First-principles data

1. YAlO3 (Cc): BLYP volume per atom 16 Å³ per atom; vs experiment: YAlO3 (P63/mmc): volume = 12.34 Å³/atom (diffraction)
2. Y2NAs (#156): DFT-LDA E_f -1.2 eV/atom
3. Cu2Nb3S6Te (Amm2): DFT-LDA volume per atom 18 Å³ per atom
4. HfZr2GeO8 (#38): GGA-PBEsol theoretical density 7.195 g/cm3, nearest-neighbor distance averaged over all atoms 1.962 Å, a 3.580 Å, b lattice parameter 6.862 Å, lattice parameter c 10.55 Å, ⟨d⟩ from the Ge site to its 4 NNs 1.905 Å
5. lithium metathiogermanate (#36): GGA-PBEsol hole effective mass (harmonic mean over directions) 0.650 m0
6. yttrium oxide iodide (#129), lattice parameters set to BiOI values: r²SCAN electron band mass 1.86 m0
7. ZrSnSe4, sheet: revPBE E_f -0.8 eV/atom
8. bcc elemental iron: GGA-PBEsol B_0 223 GPa; vs experiment: bulk modulus = 173 GPa (single crystal, from single-crystal elastic constants)
9. α-Ta2C (P-3m1), +2.4% biaxial strain in the (0001) plane: GGA-PBEsol a 3.171 Å, lattice parameter c 4.858 Å, theoretical density 14.68 g/cm3, nearest-neighbor distance averaged over all atoms 2.202 Å, shortest C–neighbor distance in the first coordination shell 2.202 Å, distance from carbon to the furthest atom in its first coordination sphere 2.202 Å; vs experiment: unstrained Ta2C (P-3m1): density = 15.2 g/cm³; unstrained Ta2C (hcp, P-3m1): a = 3.105, c = 4.944 Å
10. Cr4GaSe8 (F-43m), on the lattice of Mo4GaSe8: GGA-PBEsol calculated bandgap energy 0.0 eV
11. fresnoite (Ba2TiSi2O8): MACE-MPA-0 (machine-learned potential) volume per atom 15 Å³ per atom; vs experiment: volume = 14.55 Å³/atom (diffraction)
12. Mg2GeZnO4 (#99): AM05 (remark: doubtful: it includes the strain energy of another functional's geometry) E_f -1.8 eV/atom